Computed values

- orthorhombic germanium(II) sulfide, -1.2% biaxial strain in the (100) plane: revPBE reciprocal of the direction-averaged inverse hole effective mass 0.472 m_e [lab value: unstrained GeS (orthorhombic layered, Pnma): hole mass 2.44 m_e (along c, 77 K, ARPES)]
- InGa5Al2Te8 (space group P3m1): PBE+D3(BJ) (remark: doubtful: the gap is so narrow that the bands may be inverted) reciprocal of the direction-averaged inverse hole effective mass 0.192 m_e
- PtTiS3Se, freestanding sheet, on the lattice of SnPtS3Se: HSE03 theoretical direct gap E_g,dir 1.441 eV
- monoclinic Ti3ZrO8 (space group Cm), +3% uniaxial strain along [100]: rigid-ion Morse (force field) V/N 12.4 Å³/atom
- orthorhombic Nb4HfN5 (space group Immm), at 15 GPa: GGA-PBEsol theoretical VBM–CBM gap 0.00 eV
- hexagonal AlBiSc2O6 (space group P-6m2): MACE-MPA-0+D3(BJ) (machine-learned potential) V/N 13.0 Å³/atom
- monoclinic SnTiS2Se2 (space group C2/m), +1% uniaxial strain along [010]: SCAN density of states within about 0.2 eV of the Fermi energy 0.220 states/eV per atom
- InB4Sb5 (space group R3m): LAK (remark: doubtful) density of states within about 0.2 eV of the Fermi energy 0.226 states/eV per atom
- CuH (space group P63mc): r²SCAN theoretical direct gap E_g,dir 1.841 eV
- AgCuO4 (space group Amm2): GGA-PBEsol longest center-to-vertex distance in the Ag coordination polyhedron 2.271 Å
- AlB2-type holmium diboride, +1% biaxial strain in the (0001) plane: GGA-PBE net magnetization 1.26 μ_B/atom [lab value: unstrained HoB2 (P6/mmm): saturation moment per atom 3.003 μB (single crystal, 2 K, SQUID magnetization at 5 T along the easy axis)]
- Na4MnN2S (space group P4/mmm): SCAN (remark: doubtful: it includes the strain energy of another functional's geometry) formation energy from the elements -0.39 eV atom⁻¹
- Ga3AlAs4 (space group Amm2), -1.5% uniaxial strain along [001]: GGA-PBE lattice parameter along the a axis 4.096 Å, cell parameter along the b axis 8.186 Å, cell parameter along the c axis 11.33 Å, density 4.684 g/cm^3, average nearest-neighbor distance ⟨d_NN⟩ 2.485 Å, minimum distance from Ga to its nearest neighbors 2.491 Å
- NaCl-type strontium monoselenide: GGA-PBEsol (remark: without LO-TO splitting) highest Γ-point phonon frequency 137 cm-1 [lab value: zone-centre TO phonon 141 cm⁻¹]
- monoclinic SnZrHf2S8 (space group P2/m): MACE-MPA-0+D3(BJ) (machine-learned potential) G_VRH 24.85 GPa, VRH Young's modulus 63.03 GPa, Voigt-Reuss-Hill Poisson ratio ν_VRH 0.268
- hexagonal VTaN2 (space group P-6m2): PET-MAD-S 1.6 (machine-learned potential) V/N 9.8 Å³/atom